- WSb14O24 (P1): DFT-HSE06 computed smallest direct gap 4.16 eV, theoretical density 4.96 g/cm³, energy above the lowest-energy combination of other phases 55 meV/atom
- TiSiO4 (Cmmm): DFT-HSE06 computed smallest direct gap 2.67 eV
- MgHg2BeO4 (I-42m): DFT-r2SCAN computed smallest direct gap 0.20 eV
- tin niobium oxide SnNb2O6 (C2/c): r²SCANh computed smallest direct gap 2.65 eV, computed energy gap including spin-orbit interaction 2.52 eV, theoretical density 5.72 g/cm³, energy above the lowest-energy combination of other phases -23 meV/atom [experiment: optical gap = 2.3 eV (powder, diffuse reflectance)]
- Sb2TeS5 (Cmcm): HSE06+D3 computed smallest direct gap 0.74 eV, theoretical density 3.88 g/cm³, energy above the lowest-energy combination of other phases 161 meV/atom
- Cu2HgSiTe2S2 (C2): DFT-HSE06 computed smallest direct gap 1.08 eV, theoretical density 5.94 g/cm³, energy above the lowest-energy combination of other phases 74 meV/atom
- Cs4Re6S13 (C2/c): r²SCAN+rVV10 computed smallest direct gap 1.58 eV
- bismuth indium oxide BiInO3 (Pna2_1): DFT-HSE06 computed smallest direct gap 4.37 eV, computed energy gap including spin-orbit interaction 3.83 eV, theoretical density 8.71 g/cm³, energy above the lowest-energy combination of other phases 44 meV/atom
- AgCuZnSiTe4 (I-4): DFT-HSE06 computed smallest direct gap 0.95 eV
- Sr3SiO (Pnma): DFT-HSE06 computed smallest direct gap 0.71 eV [experiment: band gap = 0.84 eV (powder, diffuse reflectance)]
- Sb2OSeS (C2/m): HSE06+D3 computed smallest direct gap 1.44 eV, theoretical density 5.80 g/cm³, energy above the lowest-energy combination of other phases 3 meV/atom
- OsPS (P2_1/c): DFT-HSE06 computed smallest direct gap 2.05 eV